compound; space group; case; theory; remark; result; lab value
Na2ScTiO4; P2/m; -; optPBE-vdW; -; "spin polarisation of the electronic states near the Fermi level 89.72 %; maximum site-projected spin moment 0.765 μB"; -
C12H4I4O2S4; P-1; at 1.5 GPa; rVV10; -; V/N 15.5 Å³ per atom; C12H4I4O2S4 (P-1) at ambient pressure: volume 17.76 Å³/atom (300 K, diffraction)
LuTl3; Pm-3m; -; LDA; doubtful; DOS near E_F (about ±0.2 eV) 0.463 states/eV per atom; -
CePtSi; P6₃/mmc, hexagonal; -; HSE06; -; calculated band gap 0.21 eV; CePtSi (I41md): band gap 0 eV (a metal, no gap)
Cr₂TiNbN₄; P2/m, monoclinic; up-up-down magnetic order; WC; -; "DOS near E_F (about ±0.4 eV) 0.476 states/eV per atom; spin polarisation of the electronic states near the Fermi level -5.34 %; maximum site-projected spin moment 1.936 μB; ΔE relative to the FM-initialised state 34.09 meV per Cr atom"; -
Ru₂Nb₂C₃; C2/m, monoclinic; -; OFR2; -; DOS near E_F (about ±0.2 eV) 0.374 states/eV per atom; -
rocksalt zinc telluride; Fm3̄m, cubic; -; PBEsol; -; V/N 22.6 Å³ per atom; ZnTe (F-43m): volume 28.22 Å³/atom (diffraction)
Mn₂GeSe₄; I4̄2m, tetragonal; -; DD-r2SCANH; -; calculated band gap 1.86 eV; -
BaBiCuS₃; Cmcm, orthorhombic; -; r2SCAN; -; "crystal density 5.812 g cm⁻³; mean nearest-neighbor separation 2.580 Å; lattice constant a 4.084 Å; b lattice parameter 13.47 Å; c lattice constant 10.51 Å; Bi-site bond length averaged over the 6 nearest neighbours 2.813 Å"; -
MoSeTe; Pm, monoclinic; ε_biax = -1.5% in the (001) plane; LDA; -; DOS near E_F (about ±0.4 eV) 0.324 states/eV per atom; -
Na₂BaMnP₂O₈; P3̄m1, trigonal; -; r2SCAN; -; m_e* 0.87 mₑ; -
Ta₄Mn₃; I4/mmm, tetragonal; -; PET-OMat-S (machine-learned potential); without LO-TO splitting; top zone-centre optical mode 282 cm-1; -